{"formula": "CsTlIn₂Cl₄", "sg": "P2/m", "xc": "vdW-DF2", "theoretical direct gap E_g,dir [eV]": 2.634}
{"formula": "Cs2KRbCa4Sb4", "sg": "I4mm", "xc": "r2SCANh", "theoretical direct gap E_g,dir [eV]": 2.430}
{"formula": "W2SnS3Se3", "sg": "Cm", "xc": "HSE06+D3(BJ)", "theoretical direct gap E_g,dir [eV]": 1.052}
{"formula": "ordered Ga₀.₂₅Al₀.₇₅N", "sg": "R3m", "case": "ε_biax = +2% in the (0001) plane", "xc": "RS-DDH", "theoretical direct gap E_g,dir [eV]": 4.748, "observed": "Ga0.25Al0.75N (alloy, wurtzite, P63mc): band gap 5.25 eV (film, 300 K, deep-UV photoluminescence)"}
{"formula": "BeMgCd₂Te₄", "sg": "P4̄2m", "case": "ε_biax = -0.8% in the (001) plane", "xc": "TASK", "theoretical direct gap E_g,dir [eV]": 2.827}
{"formula": "RbLaIn₂I₆", "sg": "R3", "xc": "r2SCAN+SOC", "theoretical direct gap E_g,dir [eV]": 2.340}
{"formula": "GaCl", "sg": "C2/m", "xc": "M08-SO", "theoretical direct gap E_g,dir [eV]": 2.518}
{"formula": "Pb3S2Se", "sg": "Immm", "xc": "DFT-PBEsol", "theoretical direct gap E_g,dir [eV]": 0.164}
{"formula": "GaAl₃N₃P", "sg": "Amm2", "case": "[010] axis strained uniaxially by -1.5%", "xc": "r2SCANh", "theoretical direct gap E_g,dir [eV]": 0.547}
{"formula": "YAl2N3", "sg": "Cmc21", "xc": "DFT (LDA)", "theoretical direct gap E_g,dir [eV]": 2.247}
{"formula": "ordered Sc₀.₂In₀.₆Ga₀.₂N", "sg": "R3m", "xc": "DD-r2SCANH", "theoretical direct gap E_g,dir [eV]": 1.595}
{"formula": "BeZn3Te4", "sg": "R3m", "xc": "PBE0-1/3", "theoretical direct gap E_g,dir [eV]": 3.770}
{"formula": "ScCuS₂", "sg": "P3m1", "xc": "DFT-PBEsol", "theoretical direct gap E_g,dir [eV]": 1.483, "observed": "smallest direct gap 2.3 eV (optical absorption)"}
{"formula": "ScAgSe₂", "sg": "P3m1", "xc": "hybrid DFT (HSE06)", "theoretical direct gap E_g,dir [eV]": 2.450}
{"formula": "rock-salt MgSe", "case": "[001] axis strained uniaxially by +1.2%", "xc": "DFT (r2SCAN)", "theoretical direct gap E_g,dir [eV]": 3.351, "observed": "unstrained MgSe (zinc blende, F-43m): band gap 4.05 eV (300 K)"}
{"formula": "LuAg₂GaS₄", "sg": "I4̄", "xc": "HSE12s", "theoretical direct gap E_g,dir [eV]": 2.983, "hole effective mass (harmonic mean over directions) [m_0]": 2.127, "shear modulus (VRH average) [GPa]": 14.57, "modulus of elasticity (Hill average) [GPa]": 40.28, "C11 [GPa]": 67.31, "C12 [GPa]": 48.57}
{"formula": "MgZn4Se2Te3", "sg": "I-4m2", "case": "+2.4% uniaxial strain along [001]", "xc": "HISS+SOC", "theoretical direct gap E_g,dir [eV]": 2.055}
{"formula": "brownmillerite Sr₂In₂O₅", "sg": "Ima2", "case": "[100] axis strained uniaxially by +1.6%", "xc": "hybrid DFT (HSE06)", "theoretical direct gap E_g,dir [eV]": 2.257}
{"formula": "NaSr₂AcTe₂Se₂", "sg": "P2/m", "case": "[010] axis strained uniaxially by +1%", "xc": "hybrid DFT (HSE06)", "theoretical direct gap E_g,dir [eV]": 2.097}
{"formula": "BaCu2TiS3Se", "sg": "P1", "xc": "DFT-PBEsol", "theoretical direct gap E_g,dir [eV]": 0.865}
{"formula": "Li₂Ba₂ZrS₅", "sg": "C2/m", "case": "ε_biax = -1% in the (001) plane", "xc": "evGW0@r2SCAN", "theoretical direct gap E_g,dir [eV]": 2.862}
{"formula": "CaMg5Sb4", "sg": "P-3m1", "case": "on the lattice of CaMg5As4", "xc": "PBE0", "theoretical direct gap E_g,dir [eV]": 2.794}
{"formula": "ordered Ga₀.₅Al₀.₅N", "sg": "P2/m", "xc": "AM05", "theoretical direct gap E_g,dir [eV]": 2.476}
{"formula": "ordered AlP₀.₅As₀.₃₇₅Sb₀.₁₂₅", "sg": "P3m1", "case": "[112̄0] axis strained uniaxially by -1.5%", "xc": "DFT (r2SCAN)", "theoretical direct gap E_g,dir [eV]": 0.864}
{"formula": "InAl2As2Sb", "sg": "P3m1", "xc": "PBEsol+D3(BJ)", "theoretical direct gap E_g,dir [eV]": 0.468}
{"formula": "InAl3N4", "sg": "P3m1", "case": "on the lattice of GaAl3N4", "xc": "DFT-PBEsol", "theoretical direct gap E_g,dir [eV]": 1.662}
{"formula": "KYS2", "sg": "R3m", "xc": "hybrid DFT (HSE06)", "theoretical direct gap E_g,dir [eV]": 4.181}
{"formula": "ordered Sc₀.₂₅Ga₀.₂₅Al₀.₅N", "sg": "P4̄2m", "case": "ε_biax = +0.5% in the (001) plane", "xc": "DD-PBE0", "theoretical direct gap E_g,dir [eV]": 4.723}
{"formula": "LaOBr", "sg": "P4/nmm", "xc": "WC", "theoretical direct gap E_g,dir [eV]": 3.673, "observed": "optical gap 5.35 eV (powder, diffuse reflectance edge)"}
{"formula": "Ga5Al3Sb8", "sg": "R3m", "xc": "r2SCAN+rVV10", "theoretical direct gap E_g,dir [eV]": 0.670}
{"formula": "ordered Cs₀.₅Rb₀.₅H₂N", "sg": "Pm", "case": "ε_biax = -3% in the (001) plane", "xc": "DD-r2SCANH", "theoretical direct gap E_g,dir [eV]": 5.241}
{"formula": "3R-WS2", "sg": "R3m", "case": "-0.8% uniaxial strain along [1-100]", "xc": "SCAN", "theoretical direct gap E_g,dir [eV]": 2.066, "observed": "unstrained WS2 (3R, R3m): smallest direct gap 2.06 eV (77 K, A exciton transition energy, exciton binding not added)"}